HfGe₂ (space group I4/mmm) by PET-OMat-S (machine-learned potential) -> energy difference ΔE with respect to the Cmcm phase 235.0 meV/atom
Sc3IrO6 (space group R-3), -1% biaxial strain in the (0001) plane by DFT-r2SCAN -> E_strained − E_unstrained 1.772 meV/atom, avg. in-plane stress (+ = tension) -2.199 GPa
Pt₁₀FeNi (space group P2/m) by EAM (force field) (remark: not the ground state; without LO-TO splitting) -> highest phonon wavenumber at q = 0 (without LO–TO splitting) 200 cm^-1
NaCdPS₄ (space group I-4) by GW (G0W0 from HSE06) -> calculated direct band gap 5.339 eV
Sr₃CaSe₄ (space group Pm-3m), +1.12% shear strain between [110] and [001] by CHGNet 0.3.0 (machine-learned potential) -> E_strained − E_unstrained 0.107 meV/atom, τ 0.100 GPa
SrCu₂GeSb₂ (space group P-3m1) by MS-PBEl -> formation energy -0.25 eV atom⁻¹
CdCu₂I₄ (space group I-42m) by MS0 -> average electron effective mass 0.26 m_e
HfTi2Te6 (space group P-31m), P-31m order with 33% unlike pairs by BEEF-vdW -> formation energy -0.71 eV atom⁻¹
CaZrO₃ (space group Amm2) by SevenNet-l3i5 (machine-learned potential) (remark: without LO-TO splitting) -> highest phonon wavenumber at q = 0 (without LO–TO splitting) 590 cm^-1
In₃Ga₄NAs₆ (space group R3m) by PET-OMat-S (machine-learned potential) -> volume per atom 24.6 Å^3/atom
CrPt₅ (space group Pm) by BEEF-vdW -> magnetic moment per atom 0.00 μ_B/atom
SrCaP₄ (space group C2) by DFT-HSE06 -> bulk modulus 39 GPa
YS₂ (space group C2/m) by DFT-PBEsol -> formation energy -1.82 eV atom⁻¹
In₃AsS₃ (space group Cm), -1.5% biaxial strain in the (010) plane by DFT-HSE06 -> calculated band gap 1.35 eV
alpha-TiPt, -1% biaxial strain in the (100) plane by DFT-r2SCAN -> maximum first-shell Pt–neighbour separation r_max 2.948 Å, relative change in the (100) interplanar spacing 0.857 %
YAgSi (space group P6₃/mmc) by DFT-HSE06 -> c33 112.8 GPa, c44 54.33 GPa, Poisson's ratio (Voigt–Reuss–Hill average) 0.253, longitudinal sound speed in the polycrystalline material 5.171 km/s, vt (polycrystal) 2.972 km/s, elastic Debye temperature θD 357.9 K
GeAs2O7 (space group P63/m) by SevenNet-0+D3(BJ) (machine-learned potential) -> formation energy -1.30 eV atom⁻¹
FePd₃Ni₄ (space group I4/mmm) by DFT (LDA) -> electronic DOS in a window of about ±0.2 eV centered on the Fermi energy 1.050 states/eV per atom, degree of spin polarisation around EF -56.41 %, maximum local spin moment 2.896 μB
Br (space group Cmce), at 2 GPa by r2SCAN+D3(BJ) (remark: doubtful) -> hole effective mass mh* harmonically averaged over directions 1.926 m_e
Ba₂Ag₄CuGe₃ (space group P-4m2), +1% biaxial strain in the (001) plane by DFT-PBEsol (remark: doubtful) -> electronic DOS in a window of about ±0.2 eV centered on the Fermi energy 0.410 states/eV per atom
C₂H₈N₂ (space group P2₁/c), at 2 GPa by HSE06+D3 -> calculated direct band gap 6.039 eV
Ga₂AlAs₂P (space group P3m1) by DFT-PBEsol -> calculated band gap 0.71 eV
Ni₅TlP (space group P4/mmm) by DFT-HSE06 -> calculated band gap 0.00 eV
Mo2In2C (space group P63/mmc), -1% biaxial strain in the (0001) plane by DFT-r2SCAN -> lattice constant a 3.124 Å, unit-cell edge length c 19.43 Å, volumetric mass density 8.767 g/cm^3, average nearest-neighbor distance 2.407 Å, smallest first-neighbour distance of indium 2.825 Å, maximum first-shell In–neighbour separation r_max 3.124 Å
O1-NiO₂ (space group P-3m1), +3.38% shear strain between [11-20] and [1-100] by TM (remark: doubtful) -> hole effective mass mh* harmonically averaged over directions 3.320 m_e
Se (space group C2/m) by PBEsol+D3 -> volume per atom 25.8 Å^3/atom; vs experiment: Se (P21/c): volume = 30.13 Å³/atom (diffraction)
VCrCo₆ (space group P-6m2) by LDA (VWN) -> electronic DOS in a window of about ±0.2 eV centered on the Fermi energy 0.975 states/eV per atom
Nb4ZrC3 (space group P63/mmc) by DFT-PBEsol -> electronic DOS in a window of about ±0.4 eV centered on the Fermi energy 0.551 states/eV per atom
LaPdAs (space group I41md) by DFT-PBEsol -> c44 32.28 GPa, Poisson's ratio (Voigt–Reuss–Hill average) 0.344, longitudinal sound speed in the polycrystalline material 4.374 km/s, vt (polycrystal) 2.134 km/s, elastic Debye temperature θD 254.6 K
Fe₃Pt₂Pd (space group Imma), no spin by BEEF-vdW -> electronic DOS in a window of about ±0.4 eV centered on the Fermi energy 2.089 states/eV per atom
Zr₆RuSi₂ (space group P-62m), on the lattice of Zr6RuGa2 by DFT (LDA) -> calculated band gap 0.00 eV
beta′-TiCu₄, +4.5% biaxial strain in the (001) plane, other dimensions held by mBEEF -> electronic DOS in a window of about ±0.2 eV centered on the Fermi energy 0.494 states/eV per atom